Simulation summary

Compound; Symmetry; System; Theory; Remark; Result; lab value
TaAl2; #62; Zr substituting for Ta, 1 in 8; optB86b-vdW; doubtful: it includes the strain energy of another functional's geometry; substitution energy E_sub -0.7 eV; -
ScRuRh2B; P4/mmm; neutral Ru vacancy, 30-atom cell; r²SCAN; -; density of states N(E) averaged over approximately EF ± 0.4 eV 0.612 states/eV per atom; -
CaBiBS4; #12; free-standing 2D crystal, 2 layers; HSE06+D3; -; ionisation energy 6.6 eV; -
CsAgSnCl6; P312; -; HSEsol; -; electron band mass 1.04 m0; -
ordered In0.5Ga0.5Se; #156; neutral Se monovacancy (site 4 of 4), 32-atom cell; PBE0@PBE; doubtful; "calculated widest band gap in the vicinity of the Fermi level 1.309 eV; calculated gap between the highest occupied and lowest unoccupied levels 1.309 eV"; -
W3Mo2S5Se5; #8; neutral S on the Se site (site 2 of 5), 30-atom cell; r2SCAN+D3(BJ); -; "calculated widest band gap in the vicinity of the Fermi level 1.079 eV; calculated gap between the highest occupied and lowest unoccupied levels 1.079 eV"; -
BaCuSn; #187; neutral Cu on the Sn site, 24-atom cell, from the pure elements; BEEF-vdW; doubtful: it includes the strain energy of another functional's geometry; energy of formation 1.1 eV; -
Cu2ZnSnSe4; I-42m; Cr substituting for Cu, 1 in 8; r2SCAN+rVV10; doubtful: it includes the strain energy of another functional's geometry; substitution energy E_sub 0.3 eV; -
Sc2Ir6B; #225; Ti substituting for Sc, 1 in 8; PBEsol; -; substitution energy E_sub 0.0 eV; -
pyrite-type RuO2; -; -; PBEsol+DMFT; -; "largest local d moment surviving at long times in the paramagnet 0.540 μ_B; largest equal-time local magnetic moment of any d shell 1.678 μ_B"; -
NbSe5; -; free-standing 2D crystal; WC; -; density of states N(E) averaged over approximately EF ± 0.4 eV 0.328 states/eV per atom; -
KGeVCl6; #149; (11-20) surface plane, 6.5 Å film; LDA; -; ionisation energy 5.4 eV; -
hexagonal beta-CuCNS; -; Se substituting for N, 1 in 8; HSE06+D3(BJ); -; "calculated widest band gap in the vicinity of the Fermi level 1.520 eV; calculated gap between the highest occupied and lowest unoccupied levels 0.262 eV; total magnetization of the cell 1 μ_B; maximum spin magnetic moment on a single atom 0.347 μ_B"; undoped CuCNS (P63mc): band gap 3.6 eV
Ba3InS4Cl; #140; neutral In monovacancy, 36-atom cell, from the pure elements; HSE06; -; energy of formation 4.6 eV; -
MnCoPtGa; -; slab model of the (110) surface, about 8 Å thick, with Ir for the outermost Co; LDA; -; "density of states N(E) averaged over approximately EF ± 0.2 eV 0.555 states/eV per atom; spin polarisation near the Fermi level 15.16 %; maximum spin magnetic moment on a single atom 3.802 μ_B"; -
PtNiSi; #129; (100) surface plane, 12.4 Å film; HSE06; doubtful: it includes the strain energy of another functional's geometry; γ_surf 2.0 J m-2; -
Y2NiZn; #123; (110) surface plane, 12.1 Å film; HISS; -; density of states N(E) averaged over approximately EF ± 0.2 eV 0.555 states/eV per atom; -
BaAgAsTe3; #11; (110) surface plane, 7.8 Å film; HSE06; -; ionisation energy 4.5 eV; -
scheelite GdNbO4; -; (101) surface plane, 4.7 Å film; PBEsol; -; γ_surf 1.0 J m-2; -
La2MnIr4As3; P-4m2; P substituting for As (4-fold site), 1 in 9; r²SCAN; not the ground state; "a 4.205 Å; c lattice constant 10.40 Å; mean dopant–neighbour distance over the 4 closest atoms 2.427 Å; ΔV/V (per-atom volumes) -0.771 %"; -
Y2ScNiCu2Al3; Amm2; -; r²SCAN; -; "a 3.854 Å; b-axis length 12.11 Å; c lattice constant 6.930 Å"; -
Mg7In2; #162; (11-20) surface plane, 8.3 Å film; r²SCAN; doubtful: the cells may differ in a second way, such as a distortion that only some of them made, so their differences needn't come from the stated change; density of states N(E) averaged over approximately EF ± 0.2 eV 0.347 states/eV per atom; -
Ag5Al; #65; (010) surface plane, 12.1 Å film; HSE06; doubtful: it includes the strain energy of another functional's geometry; γ_surf 0.9 J m-2; -
Ti3V2N4; #12; (001) surface plane, 18.6 Å film; PBEsol; -; γ_surf 2.7 J m-2; -
Ca6Si2O; #14; -; r²SCAN; -; "a 6.769 Å; b-axis length 6.883 Å; c lattice constant 11.75 Å"; -
CoPt2; #63; (001) surface plane, 7.6 Å film; PBEsol+DMFT; -; "largest local d moment surviving at long times in the paramagnet 1.695 μ_B; largest equal-time local magnetic moment of any d shell 1.940 μ_B; mass enhancement factor 3.534"; -
Cd7HgSe7Te; #8; neutral Se monovacancy (site 5 of 7), 32-atom cell; r²SCAN; -; "average outward displacement of the defect's nearest neighbors -0.240 Å; greatest distance moved by any host atom 0.860 Å"; -
In3Al2N5; Imm2; neutral In vacancy (site 2 of 2), 30-atom cell, from the pure elements; r2SCAN+rVV10; -; energy of formation 6.4 eV; -
In3GaSe2S2; #156; Sn substituting for In (site 4 of 6), 1 in 18; SCAN+rVV10; doubtful: it includes the strain energy of another functional's geometry; substitution energy E_sub 1.6 eV; -
BaSrBiF2; I4mm; (100) surface, 4.1 Å film; PBEsol; doubtful; E_vac − EF 3.5 eV; -
IrB3; #187; (11-20) surface plane, 8.7 Å film; LDA; -; calculated band gap 0.0 eV; -
Ag3Sn; #44; -; HISS; -; "density of states N(E) averaged over approximately EF ± 0.2 eV 0.235 states/eV per atom; ⟨vF⟩ 11.69 10⁵ m/s"; -